First-principles data

DFT (r2SCAN) gives a two-dimensional (2D) nanosheet of VOCl an electron affinity of 5.53 eV.
rev-vdW-DF2 gives InB2N2Sb (P3m1, no. 156) (at 6 GPa) a volume of 11.6 Å³ per atom.
LAK predicts that cubic perovskite SrNbO3 has a density of states within about 0.2 eV of the Fermi level of 0.240 states/eV per atom.
In the lab, LaIr2 (Fd-3m) shows a volume of 18.92 Å³/atom (diffraction). DFT (PBE) gives C15 LaIr2 a volume of 19.3 Å³ per atom.
DFT (PBEsol) gives Li3TaO4 (Pmn2_1, no. 31) (under uniaxial strain of -0.5% in the [001] direction) (remark: doubtful) a hole mass (harmonic mean over directions) of 3.327 m_e.
MACE-MPA-0 (machine-learned potential) predicts that AgSbSeTe (P3m1) (-1% biaxial strain in the (0001) plane) has a lowest optical phonon at the zone centre (negative if imaginary) of 46.90 cm⁻¹.
DFT (PBE) gives Ag3CuIn2Sn2 (Pm, no. 6) ((100)-plane biaxial strain: +2.4%, cell clamped out of plane) (remark: doubtful) an energy relative to the unstrained cell of 8.221 meV/atom.
DFT (PBE) predicts that Sn3Ge4C (P3m1, no. 156) (biaxially strained by -2.25% in the (10-10) plane) has a lattice constant c of 13.37 Å, a density of 5.673 g/cm³, a mean distance to the nearest neighbour of 2.389 Å, a shortest distance from Ge to its first shell of neighbours of 2.019 Å, a longest distance from Ge to its first shell of neighbours of 2.645 Å and a strain normal to the (10-10) plane of 1.529 %.
DFT (PBE) predicts that Sn5C3Ge2 (R3m) (remark: doubtful) has a density of states within about 0.2 eV of the Fermi level of 0.336 states/eV per atom.
SevenNet-0 (machine-learned potential) predicts that Ga7P5As2 (R3m, no. 160) (biaxially strained by +3% in the (10-10) plane) has a volume of 22.3 Å³ per atom.
DFT (PBE) predicts that NiPd (R-3m, no. 166) (at the lattice parameters of NiCu) has a magnetic moment of 0.00 μB per atom.
DFT (PBE) predicts that Au2CoSn (C2/m, no. 12) (at 0.5 GPa) (remark: doubtful: it relaxed to a cell whose proportions differ from the given one's by over 8%) has a volume of 18.5 Å³ per atom.